Computed values

EAM (force field) gives AuTa (P4/mmm, no. 123) (lattice parameters set to AuCu values) (remark: without LO-TO splitting) a highest-frequency Γ mode without LO–TO splitting of 223 cm⁻¹.
PET-OMat-S (machine-learned potential) predicts that Co3O4Sr (Pm-3m, no. 221) (remark: without LO-TO splitting) has a highest-frequency Γ mode without LO–TO splitting of 577 cm⁻¹.
EAM (force field) predicts that PdPt4 (R-3m, no. 166) (remark: without LO-TO splitting) has a highest-frequency Γ mode without LO–TO splitting of 182 cm⁻¹.
SevenNet-l3i5 (machine-learned potential) predicts that AlBi2O6Ti (P4/mmm, no. 123) (remark: without LO-TO splitting) has a highest-frequency Γ mode without LO–TO splitting of 718 cm⁻¹.
PET-MAD-S 1.6 (machine-learned potential) gives AsAu4F (P-43m, no. 215) (remark: without LO-TO splitting) a highest-frequency Γ mode without LO–TO splitting of 344 cm⁻¹.
PET-OMat-S (machine-learned potential) gives hexagonal B2Ta (biaxially strained by +1.5% in the (0001) plane, cell otherwise fixed) (remark: without LO-TO splitting) a highest-frequency Γ mode without LO–TO splitting of 720 cm⁻¹.
GFN1-xTB (tight binding) predicts that AsIn2P (P-4m2, no. 115) (+1.2% (001) biaxial strain) (remark: without LO-TO splitting) has a highest-frequency Γ mode without LO–TO splitting of 323 cm⁻¹.
DFT-PBE gives F2LuSe2Y (R-3m, no. 166) (+1.6% (0001) biaxial strain) (remark: without LO-TO splitting) a highest-frequency Γ mode without LO–TO splitting of 405 cm⁻¹.
SevenNet-0 (machine-learned potential) gives TaRhIr2 (P4/mmm) (remark: without LO-TO splitting) a highest-frequency Γ mode without LO–TO splitting of 129 cm⁻¹.
PET-MAD-S 1.6+D3(BJ) (machine-learned potential) gives cinnabar (HgS) (-2.25% (10-10) biaxial strain) (remark: without LO-TO splitting) a highest-frequency Γ mode without LO–TO splitting of 340 cm⁻¹. When unstrained HgS (P3121) is measured, the highest zone-centre phonon is 342 cm⁻¹ (Raman and infrared spectroscopy).
PET-OMAD-S (machine-learned potential) gives CdPbSSe (R3m, no. 160) (remark: without LO-TO splitting) a highest-frequency Γ mode without LO–TO splitting of 205 cm⁻¹.
rigid-ion Morse (force field) predicts that Ba2O6TiZr (P4/mmm, no. 123) (-0.5% (100) biaxial strain) (remark: without LO-TO splitting) has a highest-frequency Γ mode without LO–TO splitting of 906 cm⁻¹.